DFT results

compound & symmetry & case & experiment & theory & remark & result \\
\hline
2H-WSSe & P63mc & sheet, 1 layer & - & PBE+D3(BJ) & doubtful & CBM depth below vacuum 3.24 eV \\
InGaSSe & R3m & - & - & MACE-MPA-0+D3(BJ) (machine-learned potential) & without LO-TO splitting & ω$_{max}$(Γ) 278 cm^-1 \\
Sn2GeSeTe2 & P3m1 & (11-20) surface, 8.5 Å film & - & r²SCAN & - & IP 4.92 eV \\
BiSb$_3$Te$_6$ & - & nanosheet & - & PBE+D3 & - & CBM depth below vacuum 3.98 eV \\
Ga6SeS5 & Cm & sheet, 1 layer & - & PBE+D3(BJ) & doubtful & CBM depth below vacuum 3.91 eV \\
TaWMoP3 & Amm2 & neutral P vacancy (next to 2 Mo and 4 Ta), 30-atom cell & - & GGA-PBEsol & - & D(E) averaged from about 0.4 eV below to about 0.4 eV above E$_F$ 0.453 states/eV per atom \\
(11$\bar{2}$0)-oriented PbSb2O6-type CaSb$_2$O$_6$ surface & - & 8.0 Å film & - & GGA-PBE & - & IP 7.12 eV \\
tetragonal WSi$_2$ & - & - & a = 3.211 Å, density 9870 kg/m³ (C11b) & GGA-PBEsol & - & a 3.206 angstrom; c-axis lattice parameter 7.828 angstrom; mass per unit volume 9.905 g/cc; average nearest-neighbour interatomic distance 2.599 angstrom; smallest interatomic separation 2.593 angstrom \\
AlBAs2 & R3m & neutral As-on-Al antisite, 28-atom cell & - & HSE06@PBE & - & calculated largest gap near E$_F$ 0.672 eV; calculated energy gap between occupied and unoccupied states 0.443 eV \\
(11$\bar{2}$0)-oriented HgGeNAs surface & P3m1 & 5.8 Å film & - & GGA-PBE & - & IP 4.79 eV \\
TiWGe$_2$Si$_2$ & F222 & - & - & GGA-PBEsol & - & a 4.730 angstrom; cell length b 8.358 angstrom; c-axis lattice parameter 8.697 angstrom; mass per unit volume 8.367 g/cc; average nearest-neighbour interatomic distance 2.554 angstrom; smallest interatomic separation 2.534 angstrom \\
WMoS2Se2 & Pm & neutral S-on-Se antisite (site 4 of 4), 24-atom cell, from the pure elements & - & MACE-MPA-0+D3(BJ) (machine-learned potential) & - & ΔE$_f$ -0.47 eV \\
SrCaTiSnO$_6$ & Pmmm & - & - & GGA-PBE & - & mass per unit volume 5.050 g/cc; average nearest-neighbour interatomic distance 2.141 angstrom; a 4.015 angstrom; cell length b 5.646 angstrom; c-axis lattice parameter 5.660 angstrom; mean Sr–neighbor distance (12 nearest neighbors) 2.840 angstrom \\
ScInGaN$_3$ & P3m1 & Zn atom occupying a Ga lattice site (ZnGa), 1 in 4 & - & r²SCAN & doubtful: the moment doesn't fit the electron count, so bands are partly filled on this k-mesh & M$_{tot}$ per cell 0.535 μB; largest local magnetic moment (spin contribution) 0.086 μB \\
BeAlB & - & slab model of the (110) surface, about 9 Å thick & - & GGA-PBEsol & - & D(E) averaged from about 0.2 eV below to about 0.2 eV above E$_F$ 0.110 states/eV per atom \\
ZrTiO$_4$ & P2$_1$ & - & ZrTiO4 (alloy, Pbcn): band gap 3.65 eV (diffuse reflectance at room temperature) & GGA-PBE & - & calculated bandgap energy 2.59 eV \\
Mo$_4$S$_7$Se & P3m1 & neutral Mo-site vacancy (VMo) (site 3 of 4), 48-atom cell, from the pure elements & - & PET-OMat-S+D3(BJ) (machine-learned potential) & - & ΔE$_f$ 5.51 eV \\
(010)-oriented ferroelectric orthorhombic HfO$_2$ surface & - & 15.0 Å film & - & r²SCAN & - & IP 7.38 eV \\
HfZrSi$_2$O$_8$ & I$\bar{4}$ & - & - & HSE & - & calculated largest gap near E$_F$ 6.085 eV; calculated energy gap between occupied and unoccupied states 6.085 eV \\
(10$\bar{1}$0)-oriented MoN surface & P6$_3$/mmc & 12.4 Å film & - & GGA-PBE & - & D(E) averaged from about 0.2 eV below to about 0.2 eV above E$_F$ 0.537 states/eV per atom \\
(11$\bar{2}$0)-oriented MgHgZnS$_3$ surface & P3m1 & 7.9 Å film & - & HSE06@PBE & - & IP 6.73 eV \\
(110)-oriented CsCl-type CsH surface & Pm$\bar{3}$m & 5.4 Å film & - & GGA-PBEsol & - & IP 2.86 eV \\
SnGeSeTe & Pm & sheet, 1 layer & - & rev-vdW-DF2 & - & direction-averaged hole mass m$_h$ (harmonic mean) 0.144 mₑ \\
PdPtTe$_2$ & P$\bar{3}$m1 & - & - & GGA-PBEsol & - & D(E) averaged from about 0.4 eV below to about 0.4 eV above E$_F$ 0.501 states/eV per atom \\
(010)-oriented Ge$_5$SSe$_2$Te$_2$ surface & Cm & 4.0 Å film & - & PET-OMat-S (machine-learned potential) & - & γ$_{surf}$ 0.12 J m⁻² \\
Cu2CdSn & P-6m2 & (11-20) surface, 6.3 Å film & - & GGA-PBE & - & work function Φ 4.31 eV \\
fluorite-type CoSi2 & Fm-3m & neutral Si-on-Co antisite, 24-atom cell & - & TPSS & - & D(E) averaged from about 0.4 eV below to about 0.4 eV above E$_F$ 0.239 states/eV per atom \\
In$_7$Bi & P$\bar{6}$m2 & Pb atom occupying an In lattice site (PbIn) (site 3 of 3), 4.76% Pb & - & LAK & doubtful: the k-mesh, or the interpolation on it, may be too coarse & D(E) averaged from about 0.4 eV below to about 0.4 eV above E$_F$ 0.465 states/eV per atom \\
SnSi2Ge3 & P3m1 & Ga substituting for Sn, 1 in 4 & - & GGA-PBEsol & - & a 4.032 angstrom; c-axis lattice parameter 9.926 angstrom; avg. dopant–NN distance (4 neighbors) 2.416 angstrom; ΔV/V (per-atom volumes) -1.967 % \\
MgHgZnTe$_3$ & P3m1 & - & - & PET-OMat-S (machine-learned potential) & - & cell volume per atom 33.6 A^3/atom \\
MgCdAsCl & P3m1 & - & - & r²SCAN & - & cell volume per atom 28.0 A^3/atom \\
(001)-oriented CdAs surface & Pbca & 4.1 Å film & - & GGA-PBE & - & average nearest-neighbour interatomic distance 2.564 angstrom; vertical distance between the film's topmost and bottommost nuclei 2.002 angstrom; smallest interatomic separation 2.547 angstrom \\